| Compound | Space group | System | Method | Remark | Result | measured |
|---|---|---|---|---|---|---|
| Pb7S5Se2 | P-1 | Au substituting for Pb (site 1 of 4), 1 in 14 | HSE | - | computed maximum bandgap in the neighbourhood of the Fermi energy 0.889 eV; computed highest occupied to lowest unoccupied eigenvalue gap 0.000 eV | - |
| ZnIn2SiO6 | R-3 | Sn substituting for Si, 1 in 4 | HSE | - | computed maximum bandgap in the neighbourhood of the Fermi energy 3.097 eV; computed highest occupied to lowest unoccupied eigenvalue gap 3.097 eV | - |
| AuInTe2 | - | neutral Te-on-In antisite in a sheet, 32-atom cell | HSE12 | - | computed maximum bandgap in the neighbourhood of the Fermi energy 1.272 eV; computed highest occupied to lowest unoccupied eigenvalue gap 1.272 eV; M_tot per cell 1 μB; max. atomic spin moment m_s 0.350 μB | - |
| pseudowollastonite-type strontium metasilicate | - | - | r2SCANh | - | computed maximum bandgap in the neighbourhood of the Fermi energy 6.176 eV; computed highest occupied to lowest unoccupied eigenvalue gap 6.176 eV | - |
| HfPtS3Se | - | sheet | DFT-LDA | - | computed maximum bandgap in the neighbourhood of the Fermi energy 0.866 eV; computed highest occupied to lowest unoccupied eigenvalue gap 0.866 eV | - |
| Cd2Zn2SSe3 | P3m1 | - | r2SCAN+D3(BJ)-ATM | - | computed maximum bandgap in the neighbourhood of the Fermi energy 1.409 eV; computed highest occupied to lowest unoccupied eigenvalue gap 1.409 eV | - |
| La2FeAlO6 | R-3 | point defect Fe_{Al}^0, 40-atom cell | DD-r2SCANH | not the ground state | computed maximum bandgap in the neighbourhood of the Fermi energy 2.719 eV; computed highest occupied to lowest unoccupied eigenvalue gap 2.719 eV; M_tot per cell 25 μB; max. atomic spin moment m_s 4.188 μB | - |
| NaCl-type barium oxide | - | - | GGA-PBEsol | - | computed maximum bandgap in the neighbourhood of the Fermi energy 1.839 eV; computed highest occupied to lowest unoccupied eigenvalue gap 1.839 eV | band gap = 3.95 eV |
| titanite-type CaGe2O5 | C2/c | - | HSE | - | computed maximum bandgap in the neighbourhood of the Fermi energy 4.648 eV; computed highest occupied to lowest unoccupied eigenvalue gap 4.648 eV | - |
| triclinic hilgardite (Ca2H2B5O10Cl) | P1 | point defect v_{O}^0 (site 2 of 10), 40-atom cell | HSE | - | computed maximum bandgap in the neighbourhood of the Fermi energy 5.202 eV; computed highest occupied to lowest unoccupied eigenvalue gap 5.202 eV | - |
| La3Y2LuO9 | P3m1 | point defect Lu_{Y}^0 (site 1 of 2), 30-atom cell | DD-r2SCANH | - | computed maximum bandgap in the neighbourhood of the Fermi energy 4.492 eV; computed highest occupied to lowest unoccupied eigenvalue gap 4.492 eV | - |
| Y2CN2O2 | P63/mmc | point defect Si_{C}, 1 in 6 | PBE0 | - | computed maximum bandgap in the neighbourhood of the Fermi energy 4.028 eV; computed highest occupied to lowest unoccupied eigenvalue gap 4.028 eV | - |
| SrCaMo2O8 | I-4m2 | - | PBE0 | - | computed maximum bandgap in the neighbourhood of the Fermi energy 6.129 eV; computed highest occupied to lowest unoccupied eigenvalue gap 6.129 eV | - |
| In2AlP2As | P3m1 | - | HISS | - | computed maximum bandgap in the neighbourhood of the Fermi energy 1.868 eV; computed highest occupied to lowest unoccupied eigenvalue gap 1.868 eV | - |
| InGa3AlP5 | Imm2 | - | r2SCAN+D4 | - | computed maximum bandgap in the neighbourhood of the Fermi energy 1.689 eV; computed highest occupied to lowest unoccupied eigenvalue gap 1.689 eV | - |
| Cs2Sr2AsBi | P4mm | point defect As_{i}^0, 24-atom cell | evGW0@r2SCAN | - | computed maximum bandgap in the neighbourhood of the Fermi energy 0.963 eV; computed highest occupied to lowest unoccupied eigenvalue gap 0.963 eV | - |